## CuPtCo2O4 [P2/c]
PBEsol results
remark: doubtful: two programs disagree under PBEsol
density of electronic states g(E) within roughly 0.4 eV on either side of the Fermi level: 0.553 states/eV per atom

## beta-indium(II) selenide, at 0.5 GPa
B1WC results
theoretical E_gap: 1.22 eV
observed: InSe (P63/mmc) at ambient pressure: band gap 1.34 eV (single crystal, 17 K, optical absorption edge)

## C4H4GaI3N2 [P-1], +0.8% biaxial strain in the (001) plane
HSE12s+SOC results
theoretical direct gap Eg,dir: 3.207 eV

## NiAgCu6 [Pmm2], +2% biaxial strain in the (010) plane, other dimensions held
r2SCAN+SOC results
density of electronic states g(E) within roughly 0.2 eV on either side of the Fermi level: 0.387 states/eV per atom

## Ti2CoPd2Si4 [P-3m1], +0.8% uniaxial strain along [11-20]
LDA results
V/N: 14.9 A^3/atom

## zincblende indium monoantimonide, -1.6% biaxial strain in the (110) plane
HSE06 results
theoretical E_gap: 0.40 eV
observed: unstrained InSb (sphalerite, F-43m): band gap 0.18 eV (at Γ)

## FeCo4Cu3 [Pmmm], +3% biaxial strain in the (100) plane, other dimensions held
PET-OMat-S (machine-learned potential) results
strain energy: 21.28 meV atom⁻¹
⟨σ∥⟩ (tension positive): 9.266 GPa

## MnTiF6 (manganese fluorotitanate) [Fm-3m]
G0W0+BSE results
Eb (lowest direct exciton): 1.540 eV
index of refraction at 589 nm (excitons included): 1.567